{"formula": "tetragonal Ti2Rh2Co2ZnAl", "sg": "P-4m2", "case": "ordered P-4m2 structure with 67% unlike-atom pairs", "xc": "PBEsol", "N(E) within ~0.4 eV of E_F [states/eV per atom]": 0.657, "energy relative to the P-4m2 ordering with 100% unlike pairs [meV/atom]": 51.79}
{"formula": "Ba2InTe4", "sg": "P21/m", "xc": "r2SCAN", "N(E) within ~0.4 eV of E_F [states/eV per atom]": 0.075}
{"formula": "Ti4NbMo3Fe4", "sg": "P2/m", "case": "at 4 GPa", "xc": "r2SCAN", "N(E) within ~0.4 eV of E_F [states/eV per atom]": 0.945}
{"formula": "tetragonal Fe4Pd4Pt5", "sg": "I4/m", "case": "lattice fixed to that of Fe4Pd4Ni5", "xc": "PBEsol", "N(E) within ~0.4 eV of E_F [states/eV per atom]": 0.859, "spin polarisation in the vicinity of the Fermi level [%]": -15.54, "maximum site-projected spin moment [Bohr magnetons]": 2.801}
{"formula": "hexagonal WCu3Al2", "sg": "P6_3/mmc", "xc": "LAK", "N(E) within ~0.4 eV of E_F [states/eV per atom]": 0.364}
{"formula": "tetragonal Ca2FeO3Cl", "sg": "P4/nmm", "case": "(001) biaxial strain, ε = -2%", "xc": "PBEsol", "N(E) within ~0.4 eV of E_F [states/eV per atom]": 0.409, "spin polarisation in the vicinity of the Fermi level [%]": -62.78, "maximum site-projected spin moment [Bohr magnetons]": 3.030, "total energy per atom referenced to zero strain [meV/atom]": 5.601, "average of the two in-plane principal stresses (tension taken as positive) [GPa]": -2.798, "expt.": "Ca2FeO3Cl (P4/nmm): ordered moment 3.89 μB (for Fe, at 4 K, by neutron diffraction, on a powder)"}
{"formula": "trigonal SiNi3Ge2", "sg": "P3m1", "xc": "optPBE-vdW", "N(E) within ~0.4 eV of E_F [states/eV per atom]": 0.444}
{"formula": "orthorhombic VWRh10", "sg": "Imm2", "xc": "PBEsol", "N(E) within ~0.4 eV of E_F [states/eV per atom]": 1.071}
{"formula": "orthorhombic Y2ScZn6Al6", "sg": "Fmmm", "xc": "r2SCAN+rVV10", "N(E) within ~0.4 eV of E_F [states/eV per atom]": 0.259}
{"formula": "monoclinic Zr4TiCrN6", "sg": "C2/m", "xc": "HSE06", "N(E) within ~0.4 eV of E_F [states/eV per atom]": 0.213, "spin polarisation in the vicinity of the Fermi level [%]": -20.96, "maximum site-projected spin moment [Bohr magnetons]": 2.088}
{"formula": "rhombohedral PtNi3S6", "sg": "R32", "xc": "HSE06", "N(E) within ~0.4 eV of E_F [states/eV per atom]": 0.429}
{"formula": "Ta5Ga3", "sg": "I4/mcm", "case": "+1.6% biaxial strain in the (110) plane, other dimensions held", "xc": "PBEsol", "N(E) within ~0.4 eV of E_F [states/eV per atom]": 0.620, "total energy per atom referenced to zero strain [meV/atom]": 11.37, "average of the two in-plane principal stresses (tension taken as positive) [GPa]": 6.801}